Calculated properties

With PBE+D3(BJ), we obtain for mercury beryllium telluride (Hg2BeTe3) in P3m1, #156 an average volume per atom of 30.3 Å³/atom.
Experimentally, HfGeO4 (I41/a) has a volume of 10.34 Å³/atom (diffraction). With LAK, we obtain for HfGeO4 in Cmmm, #65 an average volume per atom of 11.0 Å³/atom.
As measured, KMgBO3 (P213) has a volume of 13.30 Å³/atom (295 K, diffraction). With PBEsol, we obtain for KMgBO3 in P63/mmc an average volume per atom of 11.0 Å³/atom.
Calculations on ordered Ba0.5Sr0.5O in P4/mmm, #123 with PBE yield an average volume per atom of 20.1 Å³/atom.
Experimentally, unstrained RuSb2 (Pnnm) has a volume of 21.05 Å³/atom (diffraction). Calculations on marcasite-type RuSb2 ((100) in-plane biaxial strain of -1.5%) with PBEsol yield an average volume per atom of 20.6 Å³/atom.
With PBE, we obtain for titanium tungsten oxide (TiWO5) in Pmn2_1, #31 ((001) in-plane biaxial strain of +1.6%) an average volume per atom of 13.8 Å³/atom.
Calculations on lead tin titanium oxide (Pb3SnTi2O9) in Cm, #8 with LDA yield an average volume per atom of 12.4 Å³/atom.
With rev-vdW-DF2, we obtain for Ga2NCl in P-6m2 an average volume per atom of 20.4 Å³/atom.
With PBE, we obtain for Mg4As2S in P4/mmm, #123 an average volume per atom of 22.2 Å³/atom.
Calculations on VMo2NbO8 in Pmmm (at 12 GPa) with r²SCAN (remark: doubtful) yield an average volume per atom of 10.5 Å³/atom.
Experimentally, unstrained CuZn (Pm-3m) has a volume of 12.77 Å³/atom (diffraction). Calculations on B2 CuZn ((110) in-plane biaxial strain of -1.2%) with SevenNet-l3i5 (machine-learned potential) yield an average volume per atom of 12.8 Å³/atom.
With MACE-MPA-0 (machine-learned potential), we obtain for lanthanum aluminum boride (LaAl2B) in P6_222, #180 an average volume per atom of 18.7 Å³/atom.
Calculations on ordered HfS0.6Se1.4 in Cm, #8 with rev-vdW-DF2 yield an average volume per atom of 23.9 Å³/atom.
When HCrO2 (Pmn21) is measured, the volume is 7.82 Å³/atom (diffraction). Calculations on bracewellite (HCrO2) with PBE yield an average volume per atom of 8.3 Å³/atom.
Calculations on magnesium cadmium zinc selenide (Mg2CdZn3Se6) in P3m1, #156 with PBEsol yield an average volume per atom of 24.5 Å³/atom.
With PET-OMAD-S (machine-learned potential), we obtain for ordered Si3.5Ge1.5C2 in Cm, #8 (+3% axial strain in the [001] direction) an average volume per atom of 14.2 Å³/atom.
Calculations on ZnHgAsBr in P3m1 with PBE yield an average volume per atom of 28.8 Å³/atom.
Calculations on TaW in P4/nmm with LAK yield an average volume per atom of 17.6 Å³/atom.
With MACE-MPA-0 (machine-learned potential), we obtain for VMo2CrN4 in P-6m2 an average volume per atom of 9.3 Å³/atom.
Calculations on copper iron hydride (CuFeH4) in Cmmm, #65 with PBE yield an average volume per atom of 7.2 Å³/atom.
With PBE, we obtain for indium gallium antimonide (InGa6Sb7) in R3m, #160 an average volume per atom of 31.0 Å³/atom.
Calculations on CdHgSTe in Pmm2 (-1% biaxial strain in the (001) plane) with PET-MAD-S 1.6 (machine-learned potential) yield an average volume per atom of 30.0 Å³/atom.
Calculations on Ta2Nb2CN3 in P-6m2, #187 ((0001) in-plane biaxial strain of -0.8%) with PBE yield an average volume per atom of 11.0 Å³/atom.
Calculations on the Zr-Ir compound Zr2Ir in I4/mcm, #140 with LDA yield an average volume per atom of 19.2 Å³/atom.